{"compound": "BeAl₂B₂", "space_group": "Cmmm", "method": "r2SCAN", "shear modulus [GPa]": 108, "Young's modulus [GPa]": 263}
{"compound": "MoCd8As15", "space_group": "P1", "system": "(1-11) surface", "method": "r²SCAN+rVV10", "remark": "may be polar", "surface energy [J/m²]": 0.56}
{"compound": "PaTaC₂(101̄4) surface", "space_group": "R3̄m", "method": "r2SCAN", "surface energy [J/m²]": 1.67}
{"compound": "CaO", "space_group": "I4/m", "measured": "CaO (rocksalt, Fm-3m): bulk modulus = 114 GPa (adiabatic)", "method": "r2SCAN", "bulk modulus [GPa]": 85}
{"compound": "Al₂Nb₆O₁₁", "space_group": "P3̄m1", "method": "HSEsol", "energy of formation [eV per atom]": -2.69}
{"compound": "gallium(III) arsenate (GaAsO₄)", "space_group": "Imma", "method": "r²SCAN+rVV10", "shear modulus [GPa]": 70, "Young's modulus [GPa]": 174}
{"compound": "Ir₁₁Pt₂CdSn₁₂Bi₂", "space_group": "P3̄m1", "method": "r2SCAN", "mean surface energy of the equilibrium shape [J/m²]": 0.65, "share of the equilibrium shape on its main form of face [%]": 61, "flatness of the equilibrium shape": 2.8, "elongation of the equilibrium shape": 1, "sphericity of the equilibrium shape": 0.73, "formation energy of a 5 nm particle [eV per atom]": -0.106}
{"compound": "RbSc₁₅O₄", "space_group": "P6₃/mmc", "method": "r2SCAN", "remark": "the magnetic order is undecided", "largest atomic moment [μB]": 0.48, "magnetisation [T]": 0.23, "size of the spin polarisation at Fermi level [%]": 12, "lead of parallel spins over the best other order [meV per magnetic atom]": 0.0}
{"compound": "MoRe2As7", "space_group": "I4/mmm", "system": "(112) surface", "method": "the study of adsorption in HSE06 (starting from r²SCAN+rVV10's structures)", "adsorption energy of H by HSE06 [eV]": -0.37}
{"compound": "Ta₄GeC₃", "space_group": "P6₃/mmc", "method": "PBEsol", "density [g/cm³]": 13.88, "energy above competing phases [meV/atom]": 16, "states at Fermi level [per eV per atom]": 0.38}
{"compound": "Mg₃BeGa₈Te₁₆", "space_group": "P4̄", "method": "the study of doping limits (r²SCAN, against HSE06's band edges)", "p-type doping limit above the valence-band top [eV]": 0.83, "n-type doping limit below the conduction-band bottom [eV]": 0.73, "lower doping limit [eV]": 0.73}
{"compound": "Na₃PoF", "space_group": "Pm3̄m", "system": "interstitial H", "method": "the study of a defect in HSE06 (with r²SCAN+rVV10's lattice and size correction)", "formation energy of interstitial H⁺ at the valence-band top, from H2 gas, by HSE06 [eV]": 0.94}
{"compound": "MgHfO3", "space_group": "Pna21", "method": "r2SCAN", "bulk modulus [GPa]": 148}
{"compound": "Zr₃O₃N₂", "space_group": "C2/c", "method": "r2SCAN", "volume [Å³ per atom]": 14.4}
{"compound": "chalcopyrite magnesium silicon diphosphide", "space_group": "I4̄2d", "measured": "band gap = 2.34 eV (chalcopyrite, UV-vis-NIR transmittance)", "method": "QSGW with the vertex", "band gap by QSGW with the vertex [eV]": 2.38, "least direct gap by QSGW with the vertex [eV]": 2.38}
{"compound": "Nb6Ni16Ge3As4", "space_group": "R-3m", "system": "(01-12) surface, no spin", "method": "r2SCAN", "surface energy [J/m²]": 1.94}